Calculated properties

WC gives SnCuY in P63mc a density of states within about 0.2 eV of the Fermi level of 0.165 states/eV per atom.
LDA gives AlCa3O in Pm-3m (-0.5% uniaxial strain along [110]) a density of states within about 0.2 eV of the Fermi level of 0.741 states/eV per atom.
MACE-MPA-0 (machine-learned potential) predicts that HfNi4 in I4/m has a shear modulus (Hill average) of 57.62 GPa, a Young's modulus (Hill average) of 153.4 GPa, an elastic constant C11 of 208.7 GPa, an elastic constant C12 of 102.2 GPa, an elastic constant C13 of 129.2 GPa and an elastic constant C33 of 234.1 GPa.
r2SCAN+SOC gives RuTaN2 in P321 a volume of 11.1 Å³ per atom.
r²SCAN gives Gd3Na2InS6 in C2/m a net magnetic moment of 1.75 μB per atom.
GFN1-xTB (tight binding) gives CSi7 in Amm2 a volume of 19.1 Å³ per atom.
r2SCAN+D3(BJ) gives HfIn2MgO6 in R3 a hole mass (harmonic mean over directions) of 2.605 m_e and a highest zone-centre vibration of the computed cell of 676.4 cm⁻¹.
SevenNet-0 (machine-learned potential) gives WPt5 in P-62m a volume of 15.7 Å³ per atom.
LAK gives Bi3SbP4S4 in P1 (remark: doubtful: it includes the strain energy of another functional's geometry) an energy of mixing from SbPS and BiPS in the P1 structure of -26.53 meV/atom.
BEEF-vdW predicts that TiCaLi2O4 in I-42m has a calculated smallest direct gap of 4.513 eV.
HSE06 predicts that AuAgIr2Y4C2 in I4/mmm has a formation energy of -0.74 eV per atom.
SevenNet-0+D3(BJ) (machine-learned potential) predicts that ThOF2 in Pmmn has a formation energy of -3.95 eV per atom. In the lab, ThOF2 (phase not stated) shows a formation enthalpy of -1669 kJ/mol, or -4.325 eV/atom (298 K).
SevenNet-0 (machine-learned potential) predicts that CuLiAu6Sc4 in I4mm has a formation energy of -0.73 eV per atom.
PBEsol predicts that KRbSe in Pnma has a volume of 35.1 Å³ per atom.
r²SCAN predicts that GaIn3As3Sb in Pm (on the lattice of In3GaP3Sb) has a mean distance to the nearest neighbour of 2.523 Å and a mean distance from the As site to its 4 nearest neighbours of 2.558 Å.
rigid-ion Morse (force field) predicts that Ca2SnO4 in Pbam (-1.5% biaxial strain in the (001) plane) has a volume of 12.9 Å³ per atom. In experiments on unstrained Ca2SnO4 (Pbam), the volume is 13.02 Å³/atom (diffraction).